DFT results

(40-3)-oriented monoclinic Ta7N9 surface in C2/m, no. 12 by DFT-r2SCAN -> work function φ 3.30 eV
Ba24Mo8O47S in P1 by HSEsol -> magnetization M 0.00 μB/atom
monoclinic PdCsSe in C2/m, no. 12 by DFT-r2SCAN -> E_f -0.85 eV atom⁻¹
Na2InGaTe4 in I-42m by r2SCAN+rVV10 -> modulus of rigidity 8 GPa, elastic modulus 23 GPa
tetragonal Zr2LaSi in P42/n, no. 86 by a learned potential, on slabs that it relaxed and DFT didn't -> ⟨γ⟩_Wulff (MLIP-relaxed slabs, not DFT-relaxed) 1.33 J/m^2, area fraction of the dominant facet family in the Wulff shape (MLIP-relaxed slabs, no DFT relaxation) 45 %, flatness of the equilibrium crystal shape from slabs relaxed with a machine-learning potential rather than DFT 1, elongation of the Wulff construction from slabs optimized with a machine learning interatomic potential but not with DFT 1.18, ECS sphericity from MLFF-relaxed slabs without DFT relaxation 0.94
chalcopyrite CdGeAs2 in I-42d by DFT-HSE06 -> theoretical direct gap Eg^dir 0.44 eV; vs observed: band gap = 0.53 eV
orthorhombic Ni31Li2O32 in Cmmm, no. 65 by r2SCAN+U -> V/N 9.1 A^3/atom
monoclinic TaBa2K3O6 in C2/m, no. 12 by G₀W₀@r2SCAN -> theoretical G₀W₀ gap 5.05 eV
Ti3Os2Bi2 in I4/mmm by DFT-r2SCAN -> magnetization M 0.00 μB/atom
Nb5Ge2B in I4/mcm by DFT-r2SCAN -> B0 200 GPa
monoclinic RuCu2Br5 in Cm, no. 8 by revTPSS -> E_f -0.17 eV atom⁻¹
Sb2Te2S in R-3m by DFT-HSE06 -> theoretical band gap 0.47 eV